PBEsol predicts that orthorhombic Nb-W compound NbW (Cmm2) has a density of states within about 0.2 eV of the Fermi energy of 0.649 states/eV per atom.

LDA gives tetragonal calcium nickel germanide CaNi$_2$Ge$_2$ (I4/mmm) a ΔE$_f$ of -0.63 eV/atom.

PET-OMat-S (machine-learned potential) gives hexagonal ordered VSe$_{0.5}$S$_{0.5}$ (P$\bar{6}$m2) an elastic modulus C$_{44}$ of 135.3 GPa, a VRH Poisson's ratio of 0.180, a speed of sound (longitudinal, polycrystalline) of 6.000 km s⁻¹, a transverse elastic wave velocity in the polycrystal of 3.749 km s⁻¹ and a θ$_D$ from the mean sound velocity of 504.2 K.

vdW-DF-C09 gives trigonal Te (P3121) a computed energy band gap of 0.00 eV. As measured, it has a band gap of 0.32 eV (298 K).

PBEsol+D3(BJ) gives hexagonal gold beryllium antimonide AuBeSb (P6$_3$mc) a ΔE$_f$ of 0.10 eV/atom.

PBE predicts that a free-standing 2D crystal of W$_3$SSe$_5$ has a ⟨d$_{NN}$⟩ of 2.503 Å, a vertical distance between the top and bottom atoms of 3.422 Å, a lattice parameter a of 3.298 Å, a unit-cell parameter b of 17.12 Å and an avg. NN distance at the W site (6 neighbors) of 2.526 Å.

PBE predicts that alpha-cristobalite silica (P4$_1$2$_1$2) (uniaxially strained by +2% along [110], zero transverse strain) has a m$_h$* (harmonic average over directions) of 1.899 m_e.

PET-MAD-S 1.6+D3(BJ) (machine-learned potential) gives ScAl2BN4 (Cm) an average volume per atom of 9.0 Å^3/atom.

PBEsol gives tetragonal ordered In$_{0.25}$Sc$_{0.75}$N (I4/mmm) (constrained to the YSc$_3$N$_4$ lattice) a ⟨d$_{NN}$⟩ of 2.252 Å and an avg. NN distance at the In site (6 neighbors) of 2.319 Å.

r2SCAN gives diamond cubic silicon (Fd$\bar{3}$m) a VRH Poisson's ratio of 0.215, a calculated Vickers hardness (empirical relation) of 10.40 GPa, a speed of sound (longitudinal, polycrystalline) of 9.048 km s⁻¹, a transverse elastic wave velocity in the polycrystal of 5.452 km s⁻¹ and a θ$_D$ from the mean sound velocity of 659.9 K. As measured, it has a Poisson's ratio of 0.23 (substrate, approximate), a microindentation hardness of 1150 kgf/mm², a longitudinal speed of sound of 8.47 km/s, a transverse speed of sound of 5.3 km/s (cubic) and a Debye temperature of 625 K (diamond type).

PBE+U gives monoclinic cobalt gold fluoride CoAu$_2$F$_8$ (P2$_1$/c) an average volume per atom of 15.5 Å^3/atom.

LDA predicts that GaAl2N2Sb (P3m1) has a ΔE$_f$ of -0.64 eV/atom.

PBE predicts that orthorhombic indium vanadate (Cmmm) has an average volume per atom of 11.7 Å^3/atom. When InVO4 (Cmcm) is measured, the volume is 13.53 Å³/atom (diffraction).

PBEsol predicts that trigonal tantalum vanadium nitride TaVN$_2$ (P3m1) (-3% strain applied along the [0001] axis) has a density of states within about 0.4 eV of the Fermi energy of 0.527 states/eV per atom and a uniaxial stress σ (positive in tension) of -21.91 GPa.

PW91 predicts that tetragonal lead titanium tin oxide Pb$_2$TiSnO$_6$ (P4/mmm) (remark: doubtful: it includes the strain energy of another functional's geometry) has a ΔE$_f$ of -1.84 eV/atom.

r2SCAN gives Co2Pd (Immm) a density of states within about 0.2 eV of the Fermi energy of 0.997 states/eV per atom, a Fermi-surface average of v$_F$ of 3.196 10⁵ m/s, a DOS spin polarization near E$_F$ of -75.65 % and a maximum site-projected spin moment of 1.977 μB.